Computed values

Within r²SCAN, B27 titanium monosilicide is found to have a lattice constant a of 6.501 Å, a lattice constant b of 3.635 Å and a lattice constant c of 4.988 Å. Experiment gives TiSi (Pnma) a = 6.55, b = 3.64, c = 4.99 Å (published cell of synthetic TiSi, on the paper's own axes). Within GGA-PBE, cubic ordered GaSb0.25As0.75 (P-43m, No. 215) is found to have a volume of 25 Å³ per atom. The (010) surface of monoclinic ordered GeS0.2Te0.8 (Cm, No. 8) (4.1 Å film) was studied in r²SCAN (remark: doubtful: it includes the strain energy of another functional's geometry), where its surface energy equals 0.2 J/m². Sn substituting for Al in AlGa3As4 (Pm-3m) (1 in 4) was studied in GGA-PBEsol, where its density of states within about 0.4 eV of the Fermi level equals 0.464 states/eV per atom. The (111) surface of Co (Fm-3m) (6.0 Å film) was studied in GGA-PBE (remark: doubtful: it includes the strain energy of another functional's geometry), where its surface energy equals 2.1 J/m². In experiments on Co (Fm-3m), the mean surface energy is 2.282 J/m² (high temperature, near melting point). triclinic Cd3Br4Cl2 (P-1, No. 2) was studied in r2SCAN+D4 (remark: doubtful), where its hole mass (harmonic mean over directions) equals 1.220 m_e. Within GGA-PBEsol, the (100) surface of monoclinic Co2Cu (C2/m, No. 12) (9.0 Å film) (remark: doubtful: it includes the strain energy of another functional's geometry) is found to have a surface energy of 2.4 J/m². Within GGA-PBE, the (11-20) surface of trigonal YCuOTe (P3m1, No. 156) (6.0 Å film) is found to have an electron affinity of 2.8 eV. An isolated sheet of rhombohedral Ti2N2ClBr (R3m, No. 160) (2 layers) was studied in LDA, where its calculated smallest direct gap equals 0.858 eV. Within r2SCAN+SOC, TiTaC2 (R-3m) is found to have a calculated band gap of 0.0 eV. WC-type niobium mononitride was studied in LDA (remark: doubtful), where its density of states within about 0.4 eV of the Fermi level equals 0.131 states/eV per atom. The (110) surface of c-boron monoarsenide (20.4 Å film) was studied in GGA-PBE, where its ionization potential equals 5.1 eV. half-Heusler yttrium platinum antimonide was studied in GGA-PBE, where its volume equals 24 Å³ per atom. When it is measured, the volume is 23.05 Å³/atom (diffraction). Within PET-OMat-S (machine-learned potential), HfZr2N3 (Immm) is found to have a lowest optical phonon at the zone centre (negative if imaginary) of 123.7 cm⁻¹. Bi2Sb2SeTe5 (Pm) was studied in LDA (remark: doubtful: it includes the strain energy of another functional's geometry), where its formation energy equals -0.2 eV per atom. Within GGA-PBEsol, the Fe_Ni defect (next to 2 Ge and 1 Si) in orthorhombic Sr2Ni2SiGe (Pmm2, No. 25) (25% Fe) is found to have a density of states within about 0.4 eV of the Fermi level of 0.818 states/eV per atom, a spin polarisation near the Fermi level of -0.93 %, a net spin moment of the cell of 1.385 μB and a largest spin moment on one atom of 1.785 μB. monoclinic HfGeSi4N8 (Pm, No. 6) was studied in MACE-MPA-0 (machine-learned potential) (remark: doubtful: the cell and its end members may not have kept one structure), where its energy of mixing from GeSi2N4 and HfSi2N4 in the Pm structure equals 16.27 meV/atom. Within GGA-PBEsol, the (100) surface of orthorhombic ordered RuP0.5Sb0.5 (Pmn2_1, No. 31) (6.3 Å film) is found to have a density of states within about 0.2 eV of the Fermi level of 0.589 states/eV per atom. monoclinic In2AlGaO6 (Cm, No. 8) was studied in GGA-PBE, where its calculated widest gap near the Fermi level equals 2.151 eV and its calculated gap between filled and empty levels equals 2.151 eV. The (010) surface of monoclinic AlBN2 (Cm, No. 8) (4.1 Å film) was studied in HSE06@PBE, where its ionization potential equals 5.8 eV. Within WC, the (10-10) surface of 6H-zinc(II) sulfide (10.9 Å film) is found to have an electron affinity of 4.2 eV. In the lab, ZnS (cubic, F-43m) shows an electron affinity of 3.9 eV (298 K). Within GGA-PBEsol, the (11-20) surface of AgCu (P3m1) (6.9 Å film) is found to have a density of states within about 0.2 eV of the Fermi level of 0.288 states/eV per atom. Within PET-OMat-S (machine-learned potential), a neutral C-on-Si antisite in GeSiC2 (R3m) (28-atom cell, from the pure elements) is found to have a formation energy of 3.7 eV. The Bi_Te defect in cubic beryllium telluride (F-43m, No. 216) (1 in 16) was studied in GGA-PBE (remark: doubtful: it includes the strain energy of another functional's geometry), where its substitution energy equals 2.3 eV.